{"compound": "tetragonal Ti2Rh", "space_group": "I4/mmm", "system": "P = 7.5 GPa", "method": "r2SCAN", "volume [Å³/atom]": 14.6}
{"compound": "rock salt GaP", "experimental value": "GaP (F-43m): volume 20.24 Å³/atom (diffraction)", "method": "AM05", "volume [Å³/atom]": 16.4}
{"compound": "Cs2HAuCl6", "space_group": "I4/mmm", "method": "r2SCAN", "volume [Å³/atom]": 28.9}
{"compound": "tetragonal Ta2WFe", "space_group": "P4/mmm", "system": "ferromagnetic (001) planes stacked antiferromagnetically", "method": "PBEsol", "volume [Å³/atom]": 15.3}
{"compound": "KNbO3", "space_group": "Amm2", "system": "at 10 GPa", "experimental value": "KNbO3 (Amm2) at ambient pressure: volume 12.94 Å³/atom (diffraction)", "method": "PBEsol", "volume [Å³/atom]": 12.1}
{"compound": "Ta2Co2Al", "space_group": "P4/mbm", "method": "r2SCAN", "volume [Å³/atom]": 14.2}
{"compound": "hexagonal Fe5Si", "space_group": "P-62m", "system": "+0.5% isotropic strain within the (0001) plane", "method": "MACE-MPA-0 (machine-learned potential)", "volume [Å³/atom]": 11.5}
{"compound": "tetragonal PdNiAu6", "space_group": "I4/mmm", "method": "PBEsol", "volume [Å³/atom]": 15.9}
{"compound": "orthorhombic Sc3GaAlSb5", "space_group": "Imm2", "method": "PET-MAD-S 1.6 (machine-learned potential)", "volume [Å³/atom]": 33.1}
{"compound": "orthorhombic C5H3I2N", "space_group": "Fmm2", "experimental value": "volume 16.30 Å³/atom (148 K, diffraction)", "method": "BEEF-vdW", "volume [Å³/atom]": 19.2}
{"compound": "rhombohedral LiAuCl2", "space_group": "R-3m", "method": "r2SCAN", "volume [Å³/atom]": 21.2}
{"compound": "orthorhombic SbNO", "space_group": "I212121", "system": "ε_[001] = -1.5%, uniaxial", "method": "r2SCAN", "volume [Å³/atom]": 19.9}